Simulation summary

Q: What does Stillinger-Weber (force field) give for zinc-blende CdS (uniaxial strain ∥ [111]: +1.5%, transverse dimensions constant)?
A: The strain energy per atom is 2.114 meV/atom and the uniaxial normal stress (compression negative) is 1.805 GPa.

Q: What does r2SCAN meta-GGA give for Al2Sc3N5 (C2/m) (under biaxial strain of +3% in the (100) plane)?
A: The maximum first-shell bond length around nitrogen is 2.324 Å and the out-of-plane strain ε⊥ for the (100) orientation is -1.262 %.

Task: estimate the DFT (PBE) result for Al5Ag2Co (P-3m1) (+0.8% [0001] uniaxial strain).
Answer: volume 16 Å³ per atom

Task: estimate the DFT (PBE) result for In2Ba3O6 (I4/mmm).
Answer: calculated band gap Eg 1.1 eV
In experiments on In2Ba3O6 (I4/mmm), the band gap is 2.8 eV (tetragonal, powder).

Q: What does DFT-LDA give for HgCu2SiTe4 (Aem2)?
A: The bulk modulus B is 59 GPa.

Q: What does DFT (PBE) give for Co5SiC2 (I4/mcm)?
A: The total magnetic moment per atom is 0.1 Bohr magnetons per atom.

Q: What does r2SCAN meta-GGA give for Mn3MgLi2O8 (R-3m) (-1.2% [0001] uniaxial strain)?
A: The largest local spin magnetic moment μ_spin is 2.869 Bohr magnetons.
Experimentally, unstrained Mn3MgLi2O8 (cation-ordered cubic spinel, P4332) has an ordered moment of 3 μB (powder, for Mn, 1.8 K, SQUID magnetisation isotherm up to 7 T).

Q: What does GFN1-xTB (tight binding) give for W (Im-3m)?
A: The vL (polycrystal) is 5.131 km/s, the isotropic aggregate VS is 2.799 km/s and the θD from the mean sound velocity is 360.8 K.
In experiments on it, the longitudinal speed of sound is 5.22 km/s (ultrasonic), the transverse speed of sound is 2840 m/s, or 2.84 km/s (bcc) and the Debye temperature is 310 K (3-layer polytype, calorimetric, fitted where Cm = half of 3R).

Task: estimate the DFT (PBEsol) result for MgPbSeTe (R3m).
Answer: volume 27 Å³ per atom

Q: What does DFT (PBEsol) give for TlNaO (P6_3mc) (under biaxial strain of +0.5% in the (0001) plane)?
A: The unit cell dimension a is 3.485 Å, the c is 11.39 Å, the crystallographic density Dx is 6.747 g/cm^3, the mean nearest-neighbor separation is 2.354 Å, the min. Tl–1NN distance is 2.458 Å and the maximum first-shell bond length around thallium is 2.458 Å.

Q: What does DFT-LDA give for olivine FeLiAsO4?
A: The total magnetic moment per atom is 0.6 Bohr magnetons per atom.

Task: estimate the PET-MAD-S 1.6 (machine-learned potential) result for AgK5Se3 (P-62m) (remark: without LO-TO splitting).
Answer: highest-frequency Γ mode without LO–TO splitting 172 cm⁻¹

Task: estimate the DFT-LDA result for 4H-SiC (under biaxial strain of +2% in the (11-20) plane).
Answer: hole effective mass (harmonic mean over directions) 0.671 mₑ, strain energy per atom 13.85 meV/atom and mean in-plane stress (negative in compression) 10.52 GPa
Measurements on unstrained SiC (4H, P63mc) find a hole mass of 1 m_e (300 K).

Q: What does DFT (PBE) give for LaSm (R-3m)?
A: The DOS near EF (about ±0.2 eV) is 4.165 states/eV per atom, the Fermi velocity averaged over the Fermi surface is 1.176 10⁵ m/s, the spin polarization near EF is 67.24 % and the largest local spin magnetic moment μ_spin is 5.791 Bohr magnetons.

Task: estimate the DFT (PBEsol) result for GeSi11 (C2) (+2.25% [100]/[010] shear strain).
Answer: effective mass of electrons 0.34 mₑ

Q: What does DFT-LDA give for Pb2SSe (Fd-3m)?
A: The effective mass of electrons is 0.13 mₑ.

Q: What does DFT (PBE) give for PdHfSi (Pnma)?
A: The unit cell dimension a is 6.594 Å, the b-axis length is 3.892 Å, the c is 7.603 Å, the crystallographic density Dx is 10.65 g/cm^3, the mean nearest-neighbor separation is 2.576 Å and the min. Hf–1NN distance is 2.741 Å.
In the lab, PdHfSi (Pnma) shows a = 6.57, b = 3.874, c = 7.565 Å (diffraction, on the paper's own axes).

Task: estimate the DFT (PBE) result for HfZr2SiO8 (P-4m2) (on the lattice of HfZr2TiO8).
Answer: mean nearest-neighbor separation 2.013 Å and mean distance d_avg of the 4 nearest atoms from the Si site 1.952 Å

Task: estimate the SCAN result for InAgTe2 (R-3m) (remark: doubtful: it includes the strain energy of another functional's geometry).
Answer: E_form -0.2 eV/atom
Experiment gives InAgTe2 (I-42d) a formation enthalpy of -115 kJ/mol (at 298 K, by electromotive force measurements).

Task: estimate the DFT (PBEsol) result for Ti7ZrSi8 (Amm2).
Answer: volume 15 Å³ per atom

Q: What does r2SCAN meta-GGA give for InAl3AsBi3 (Cm) (under biaxial strain of -2.4% in the (001) plane)?
A: The strain energy per atom is 9.697 meV/atom and the mean in-plane stress (negative in compression) is -2.141 GPa.

Q: What does HSE06@PBE give for TaSbO5 (Cmmm) (10 GPa)?
A: The calculated min. direct gap is 2.609 eV.

Q: What does r2SCAN meta-GGA give for B5AlN3Sb3 (Pm)?
A: The DOS near EF (about ±0.4 eV) is 0.237 states/eV per atom.

Q: What does PET-MAD-S 1.6 (machine-learned potential) give for W2GaCuO8 (P2) (-1.2% [001] uniaxial strain)?
A: The volume is 11 Å³ per atom.

Task: estimate the DFT (PBEsol) result for Pb2Cs2I3Br3 (Pmm2).
Answer: effective mass of electrons 0.35 mₑ

Q: What does DFT (PBE) give for OsPAs (Pmn2_1) (6 GPa)?
A: The maximum first-shell bond length around osmium is 2.509 Å and the volume strain εV is -2.987 %.

Task: estimate the rVV10 result for PbSiP2 (R3m).
Answer: volume 27 Å³ per atom

Q: What does DFT-LDA give for ScAuH4 (Cmmm) (in the AuGaH4 lattice)?
A: The calculated band gap Eg is 0.0 eV.

Q: What does DFT (PBEsol) give for an atomically thin sheet of Sn3S2Se4 (in-plane εxx = εyy = +1.6%) (remark: doubtful)?
A: The electron affinity (EA) is 5.2 eV.

Task: estimate the SevenNet-0 (machine-learned potential) result for WNbTiN3 (P3m1).
Answer: E_form -0.9 eV/atom

Task: estimate the DFT (PBEsol) result for Cd2STe (R3m) (1 GPa).
Answer: unit cell dimension a 4.327 Å, c 42.59 Å, crystallographic density Dx 5.546 g/cm^3, mean nearest-neighbor separation 2.609 Å, min. Te–1NN distance 2.744 Å and maximum first-shell bond length around tellurium 2.798 Å

Q: What does HSE06@PBE give for In3AlAs4 (Pm)?
A: The calculated min. direct gap is 0.808 eV.